According to r2SCAN+rVV10, the (110) surface of Cr2In in I4/mmm (6.4 Å film) (remark: doubtful: it includes the strain energy of another functional's geometry) has a surface formation energy of 1.90 J/m². At the DFT (PBEsol) level, the AgO₄I(110) surface in I4̄2m, tetragonal (7.4 Å film) shows a valence band maximum below the vacuum level of 6.74 eV. According to r2SCAN+rVV10, a two-dimensional (2D) nanosheet of MnP₂SnS₆ in C2, monoclinic (2 layers) has a magnetization M of 0.50 μB per atom. According to DFT (PBEsol), the (001) surface of CoPtNi2Si4 in P21/m (7.7 Å film) has an electron work function of 5.15 eV. At the MACE-MPA-0 (machine-learned potential) level, cobalt on the ruthenium site (next to 1 Ge, 6 Ru and 6 Si) in ordered RuGe₀.₂₅Si₀.₇₅ in R3, rhombohedral (1 in 16) shows a substitution energy of 0.27 eV. At the DFT (PBEsol) level, P substituting for Si (next to 3 Pb and 1 Si) in PbSi3 in R3m (1 in 21) shows a cell length a of 4.074 Å, a lattice constant c of 20.23 Å, a ⟨d⟩ from the doped site to its 4 NNs of 2.534 Å and a relative change in mean atomic volume of -0.270 %. At the DFT-LDA level, IrV₃O₈ in P2/m, monoclinic shows a V–neighbour distance averaged over the 6 closest atoms of 1.896 Å. According to DFT (PBE), ScBN₂ in C2/m, monoclinic has a cell length a of 11.20 Å, a cell parameter along the b axis of 2.703 Å, a lattice constant c of 5.506 Å, a ρ_calc of 3.702 g/cc, an avg. NN distance r_NN of 1.653 Å and a lattice angle β of the conventional cell of 115.6 degrees. According to rev-vdW-DF2, a sheet of ZrSSe in P-3m1 (4 layers) has a cleavage energy of 0.35 J/m². At the DFT (PBEsol) level, MnYSi in P4/nmm, tetragonal shows a magnetization M of 0.62 μB per atom. In experiments on Ta0.75Nb0.25 (alloy, Im-3m), the Debye temperature is 260 K. According to MACE-MPA-0 (machine-learned potential), ordered Ta₀.₇₅Nb₀.₂₅ in Fm3̄m, cubic has a transverse wave speed c_T in a polycrystalline solid of 1.419 km/s and a Debye characteristic temperature from elastic data of 182.2 K. According to DFT (PBE), In2NSb in R3m (remark: doubtful: it includes the strain energy of another functional's geometry) has a formation energy from the elements of 0.33 eV per atom. According to PBE+D3(BJ), a two-dimensional (2D) nanosheet of ordered InSe₀.₅S₀.₅ in P3m1, trigonal (2 layers) has an avg. NN distance r_NN of 2.599 Å, a z_max − z_min of the atomic positions of 13.39 Å and an average interlayer spacing of 8.020 Å. According to DFT (PBEsol), Ga substituting for Si in 3C-SiC in F-43m (1 in 16) (remark: doubtful) has a substitution energy of 2.46 eV. At the WC level, Nb6C5N in P-31m (remark: doubtful: it includes the strain energy of another functional's geometry) shows an energy relative to the composition-weighted average of NbN and NbC in their P63/mmc forms of -10.32 meV/atom. According to PET-OMat-S (machine-learned potential), CdMg2Zn2Te5 in Pm has a shear modulus (VRH average) of 15.56 GPa, a Hill Young's modulus E_H of 40.92 GPa, a highest phonon frequency at q = 0 for the cell used in the calculation of 263.8 cm-1, an energy relative to the composition-weighted average of CdZn₄Te₅ and CdMg₄Te₅ in their Cm forms of 8.576 meV/atom, a Poisson's ratio ν_H in the Hill approximation of 0.315 and a polycrystalline longitudinal elastic wave velocity v_l of 3.503 km/s. According to PET-OMAD-S (machine-learned potential), GePbSi2C3Sn in Cm has a V/N of 15.8 Å3/atom. In the lab, W0.5Mo0.5Se2 (monolayer, P63/mmc) shows an optical gap of 1.57 eV (monolayer, 300 K, photoluminescence). At the HSE06@PBE level, a two-dimensional (2D) nanosheet of ordered W₀.₅Mo₀.₅Se₂ in Pmma, orthorhombic (1 layer) shows a calculated energy gap of 2.01 eV. According to DFT (PBEsol), TaK₂RbO₈ in I4̄, tetragonal has a V/N of 15.5 Å3/atom. According to MACE-MPA-0 (machine-learned potential), a sheet of HfS2 in P63/mmc (1 layer) (remark: doubtful: it includes the strain energy of another functional's geometry) has a formation energy from the elements of -1.35 eV per atom. According to PET-OMAD-S (machine-learned potential), Zn₄MgSe₃Te₂ in Cm, monoclinic has a bulk modulus K of 52 GPa. At the DFT (PBEsol) level, the (100) surface of ZrGeTe in P4/nmm (3.9 Å film) shows a surface formation energy of 0.95 J/m². At the r2SCAN+D3(BJ) level, a sheet of GeSSe in P3m1 (1 layer) (remark: doubtful) shows a valence band maximum below the vacuum level of 6.30 eV. At the DFT (PBE) level, the ordered Mg₀.₅Zn₀.₅O(100) surface in Ama2, orthorhombic (8.2 Å film) shows a valence band maximum below the vacuum level of 5.59 eV.